Simulation summary

Formula & Space group & Theory & Result & experiment \\
\hline
Ba$_2$TiGe$_2$O$_8$ & Cmm2 & revPBE & electronic permittivity 3.40 & - \\
BaMnO$_3$ & P6$_3$mc & GGA-PBE & volume 14 Å³ per atom & BaMnO3 (P63/mmc): volume 13.54 Å³/atom (diffraction) \\
pseudo-hollandite TlCr$_5$Se$_8$ & - & vdW-DF3-opt2 & net magnetic moment 0.2 μB per atom & - \\
La$_2$O$_2$(SO$_4$) & C2/c & r2SCAN0 & volume 14 Å³ per atom & - \\
IrSi$_3$ & P6$_3$mc & revPBE+D3 & formation energy 0.0 eV per atom & - \\
CsTbCdSe$_3$ & Cmcm & GGA-PBE & volume 33 Å³ per atom & volume 31.23 Å³/atom (153 K, diffraction) \\
stibnite Sb$_2$S$_3$ & - & OFR2 & bulk modulus 25 GPa & bulk modulus 27.2 GPa (300 K, synchrotron powder XRD) \\
CoS$_2$ & Pa-3 & HSEsol & net magnetic moment 0.3 μB per atom & saturation moment per atom 0.283 μB (pyrite) \\